According to GGA-PBEsol, Sr₃NTe [No. 221] has a volume per atom of 27 Å³ per atom.
At the r²SCAN+U level, La2Ni2O5 [C2/c] shows a volume per atom of 13 Å³ per atom.
According to r²SCAN, CaCu2(BO3)2 [I-42m] has a volume per atom of 11 Å³ per atom.
According to r²SCAN, ZrFeP [No. 62] has a volume per atom of 15 Å³ per atom.
At the r²SCAN+rVV10 level, B2 RuAl [Pm-3m] shows a volume per atom of 13 Å³ per atom. In experiments on it, the volume is 13.39 Å³/atom (diffraction).
At the r²SCAN level, pyrite-type RhO₂ shows a volume per atom of 9 Å³ per atom.
According to r²SCAN+U, La7Ni8InO16(O2)8 [P1] has a volume per atom of 13 Å³ per atom.
According to r²SCAN+rVV10, Ag₂S₂O₇ [No. 15] has a volume per atom of 12 Å³ per atom.
At the r²SCAN+rVV10 level, CsAg₂Cd₄ [No. 140] shows a volume per atom of 25 Å³ per atom.
At the r²SCAN level, LaLu(BO₃)₂ [No. 148] shows a volume per atom of 13 Å³ per atom.
At the r²SCAN+rVV10 level, PbLa₂Sb₂Te₃ [No. 129] shows a volume per atom of 32 Å³ per atom.
At the r²SCAN level, Cu₁₁Au₇Si₂ [No. 1] shows a volume per atom of 14 Å³ per atom.
According to GGA-PBEsol, LaPd5 [P6/mmm] has a volume per atom of 18 Å³ per atom. Experiment gives LaPd5 (P6/mmm) a volume of 17.97 Å³/atom (diffraction).
At the HSE level, KInP₂ [No. 19] shows a volume per atom of 28 Å³ per atom.
At the r²SCAN+rVV10 level, Zn₃As₂ [No. 164] shows a volume per atom of 18 Å³ per atom. Measurements on Zn3As2 (Pn-3m) find a volume of 19.61 Å³/atom (diffraction).
According to r²SCAN+rVV10, MgSn₅Si₄Se₁₂ [No. 149] has a volume per atom of 27 Å³ per atom.